Simulation summary

Measurements on Sc2Si2O7 (C2/m) find a volume of 11.47 Å³/atom (diffraction).
Q: What does DFT (PBEsol) give for thortveitite (Sc2Si2O7) (C2/m)?
A: The V/N is 11.5 Å³/atom.

Experimentally, Na2GeO3 (Cmc21) has a volume of 13.83 Å³/atom (diffraction).
Task: estimate the SevenNet-l3i5 (machine-learned potential) result for sodium germanate (Cmc2₁).
Answer: V/N 14.4 Å³/atom

Q: What does DFT (PBEsol) give for Ag₃Na₅Se₄ (P4̄3m)?
A: The V/N is 23.0 Å³/atom.

Q: What does DFT (PBEsol) give for InNiTh (P6̄2m)?
A: The V/N is 20.8 Å³/atom.

Q: What does DFT (PBEsol) give for La4N3H3 (P2/m)?
A: The V/N is 16.8 Å³/atom.

As measured, NbPSe (Immm) has a volume of 17.15 Å³/atom (diffraction).
Task: estimate the DFT (PBEsol) result for NbPSe (C2/m).
Answer: V/N 17.0 Å³/atom

Q: What does PET-OMAD-S (machine-learned potential) give for Pt₅Pd₃Ge₄Si₄ (Cm)?
A: The V/N is 15.4 Å³/atom.

Q: What does RPBE give for Al₂SbAs (P4̄m2)?
A: The V/N is 27.2 Å³/atom.